Relaxed structures from a DFT study of Mn on Sn's site in SnO (P4/nmm)

They can include metastable forms and reference structures, such as a clean host or a free molecule. Learned potentials proposed many of the starting structures, and made any amorphous part.

A periodic cell (MnO24Sn23, charge +3), relaxed in DD-RSH-CAM:
48
Lattice="7.5891 -3.7946 4.7668 3.7946 7.5891 -4.7668 -3.7946 7.5891 4.7668" pbc="T T T"
Sn 2.907 2.901 -1.124
Sn 2.829 6.646 -1.093
Sn 6.64 6.628 -1.092
Sn 2.839 10.413 -1.104
O 0.948 2.796 -0.058
O 2.786 0.963 0.026
O 4.727 2.848 0.036
O 8.531 2.855 0.006
O 2.846 4.744 0.006
O 6.644 4.718 0.027
O 4.73 6.637 0.022
O 8.535 6.615 0.031
O 0.937 6.663 0.036
O 2.846 8.523 0.031
O 6.652 8.532 0.031
O 0.95 10.424 0.026
O 4.726 10.413 0.028
Mn 0.943 0.951 0.282
Sn 0.95 4.734 1.126
Sn 8.553 4.735 1.147
Sn 4.756 4.762 1.149
Sn 0.966 8.547 1.137
Sn 4.746 8.53 1.145
Sn 0.968 12.346 1.121
Sn 4.728 0.964 1.173
Sn 6.568 -0.887 3.623
Sn -0.877 6.602 3.638
Sn 6.584 10.368 3.619
Sn 2.848 2.847 3.672
Sn 6.636 2.865 3.684
Sn 6.638 6.625 3.677
Sn 2.833 6.66 3.697
Sn 2.829 10.424 3.69
O -0.94 4.742 4.746
O -2.844 6.686 4.722
O 6.703 -2.852 4.753
O 6.658 0.957 4.772
O 4.747 2.862 4.797
O 2.838 4.759 4.783
O 6.662 4.751 4.81
O 0.933 6.678 4.816
O 4.732 6.654 4.789
O 6.662 8.527 4.773
O 2.854 8.552 4.815
Sn 4.735 0.955 5.908
Sn 0.95 4.72 5.906
Sn 4.742 4.753 5.905
Sn 4.749 8.547 5.908

A periodic cell (MnO24Sn23, charge -1, net moment 4 μB), relaxed in DD-RSH-CAM:
48
Lattice="7.5891 -3.7946 4.7668 3.7946 7.5891 -4.7668 -3.7946 7.5891 4.7668" pbc="T T T"
Sn 2.843 2.851 -1.109
Sn 2.874 6.674 -1.127
Sn 6.608 6.679 -1.137
Sn 2.876 10.411 -1.135
O 8.517 2.839 0.036
O 0.961 2.899 -0.019
O 4.757 2.861 0.022
O 10.386 4.741 -0.012
O 2.875 4.762 0.011
O 6.644 4.762 -0.001
O 0.956 6.653 -0.006
O 4.745 6.653 0.034
O 2.843 8.547 0.03
O 6.642 8.543 0.03
O 0.942 10.438 -0.012
O 4.751 10.435 0.025
O 2.872 12.317 0.016
O 0.946 14.171 -0.02
Mn 0.959 0.949 0.84
Sn 4.717 0.948 1.124
Sn 0.961 4.737 1.113
Sn 4.755 4.75 1.139
Sn 8.551 4.767 1.119
Sn 0.939 8.544 1.122
Sn 0.963 12.341 1.12
Sn 4.752 8.548 1.156
Sn 2.807 2.798 3.614
Sn 6.638 2.841 3.639
Sn 6.647 -0.957 3.653
Sn -0.955 6.631 3.656
Sn 2.839 6.634 3.654
Sn 6.626 6.651 3.662
Sn 2.845 10.44 3.667
Sn 6.633 10.432 3.677
O 2.848 4.725 4.747
O -0.891 8.535 4.733
O 4.736 -0.918 4.761
O 6.643 0.96 4.767
O 4.739 2.836 4.753
O 6.628 4.744 4.763
O 0.964 6.624 4.78
O 4.726 6.634 4.79
O 2.837 8.534 4.777
O 6.61 8.529 4.804
Sn 4.756 0.952 5.896
Sn 0.959 4.744 5.903
Sn 4.721 4.721 5.882
Sn 4.726 8.539 5.919

A periodic cell (MnO24Sn23, charge -1, net moment 6 μB), relaxed in DD-RSH-CAM:
48
Lattice="7.5891 -3.7946 4.7668 3.7946 7.5891 -4.7668 -3.7946 7.5891 4.7668" pbc="T T T"
Sn 2.831 2.84 -1.115
Sn 2.87 6.667 -1.131
Sn 6.619 6.671 -1.134
Sn 2.871 10.415 -1.135
O 8.52 2.837 0.027
O 0.959 2.893 -0.025
O 4.752 2.863 0.015
O 10.393 4.74 -0.017
O 2.872 4.758 0.005
O 6.648 4.757 0.001
O 0.954 6.649 -0.004
O 4.747 6.648 0.023
O 2.841 8.544 0.022
O 6.644 8.541 0.024
O 0.943 10.439 -0.008
O 4.75 10.434 0.02
O 0.947 14.179 -0.024
Mn 0.957 0.95 0.966
Sn 4.702 0.95 1.12
Sn 0.962 4.724 1.111
Sn 4.751 4.747 1.134
Sn 8.564 4.761 1.115
Sn 0.942 8.542 1.124
Sn 4.75 8.544 1.143
Sn 0.962 12.354 1.116
Sn 2.816 2.808 3.622
Sn 6.642 2.842 3.639
Sn 6.66 -0.968 3.653
Sn -0.966 6.646 3.653
Sn 2.835 6.637 3.653
Sn 6.632 6.651 3.661
Sn 2.843 10.439 3.664
Sn 6.647 10.443 3.676
O -0.903 8.537 4.728
O 4.744 -0.923 4.763
O 6.643 0.96 4.764
O 4.744 2.84 4.758
O -0.925 4.732 4.774
O 2.847 4.732 4.756
O 6.63 4.745 4.764
O 0.957 6.626 4.777
O 4.727 6.636 4.783
O 2.829 8.535 4.775
O 6.612 8.53 4.798
Sn 4.76 0.95 5.892
Sn 0.951 4.746 5.898
Sn 4.725 4.728 5.883
Sn 4.727 8.54 5.913

A periodic cell (MnO24Sn23, charge +3, net moment 4 μB), relaxed in DD-RSH-CAM with forces of up to 0.14 eV/Å left:
48
Lattice="7.5891 -3.7946 4.7668 3.7946 7.5891 -4.7668 -3.7946 7.5891 4.7668" pbc="T T T"
Sn 2.924 2.917 -1.135
Sn 2.825 6.647 -1.092
Sn 6.637 6.63 -1.089
Sn 2.836 10.415 -1.098
O 0.943 2.812 -0.054
O 2.816 0.963 -0.013
O 8.52 2.849 0.014
O 4.735 2.851 0.042
O 2.846 4.748 0.014
O 6.643 4.721 0.021
O 4.728 6.643 0.022
O 8.529 6.623 0.038
O 0.934 6.662 0.035
O 2.837 8.527 0.035
O 6.653 8.534 0.033
O 0.948 10.421 0.029
O 4.729 10.414 0.024
Mn 0.947 0.951 0.244
Sn 0.947 4.736 1.136
Sn 8.547 4.737 1.145
Sn 0.963 8.546 1.147
Sn 4.744 8.532 1.149
Sn 0.967 12.344 1.125
Sn 4.731 0.964 1.173
Sn 4.756 4.767 1.156
Sn 6.554 -0.875 3.621
Sn -0.855 6.582 3.629
Sn 6.563 10.356 3.611
Sn 2.852 2.847 3.667
Sn 6.635 2.864 3.681
Sn 6.64 6.626 3.677
Sn 2.841 6.656 3.687
Sn 2.828 10.423 3.683
O 6.675 -2.854 4.731
O -2.835 6.679 4.719
O 6.648 0.961 4.777
O 4.748 2.862 4.8
O -0.939 4.737 4.759
O 6.662 4.747 4.812
O 2.849 4.756 4.788
O 0.943 6.664 4.82
O 4.737 6.651 4.796
O 2.851 8.548 4.812
O 6.661 8.53 4.782
Sn 4.735 0.958 5.918
Sn 0.957 4.718 5.915
Sn 4.746 4.751 5.913
Sn 4.746 8.542 5.918

A periodic cell (MnO24Sn23, charge -1, net moment 6 μB), relaxed in HSE06 with forces of up to 0.12 eV/Å left:
48
Lattice="7.5891 -3.7946 4.7668 3.7946 7.5891 -4.7668 -3.7946 7.5891 4.7668" pbc="T T T"
Sn 2.875 6.669 -1.151
Sn 6.617 6.674 -1.16
Sn 2.875 10.414 -1.162
Sn 2.83 2.84 -1.123
O 8.527 2.84 0.028
O 0.954 2.876 -0.014
O 4.751 2.863 0.017
O 10.407 4.737 -0.007
O 2.87 4.761 0.006
O 6.651 4.762 -0.003
O 0.957 6.652 -0.006
O 4.75 6.656 0.022
O 2.849 8.547 0.02
O 6.64 8.54 0.023
O 0.949 10.442 -0.012
O 4.748 10.429 0.019
O 0.947 14.189 -0.014
Mn 0.956 0.948 0.996
Sn 4.704 0.948 1.13
Sn 0.959 4.726 1.119
Sn 4.753 4.751 1.14
Sn 8.564 4.763 1.13
Sn 0.947 8.545 1.133
Sn 0.964 12.353 1.138
Sn 4.752 8.546 1.174
Sn 6.658 -0.971 3.638
Sn 2.81 2.802 3.597
Sn 6.641 2.84 3.635
Sn -0.968 6.644 3.635
Sn 2.832 6.637 3.645
Sn 6.634 6.656 3.644
Sn 6.649 10.444 3.649
Sn 2.846 10.442 3.652
O 2.842 4.726 4.75
O -0.919 8.535 4.738
O 4.74 -0.923 4.762
O 6.638 0.955 4.767
O 4.735 2.836 4.754
O -0.927 4.729 4.775
O 6.632 4.749 4.764
O 0.951 6.623 4.78
O 4.729 6.637 4.781
O 2.831 8.536 4.775
O 6.62 8.534 4.8
Sn 4.755 0.949 5.912
Sn 0.951 4.742 5.915
Sn 4.723 4.726 5.888
Sn 4.73 8.541 5.923
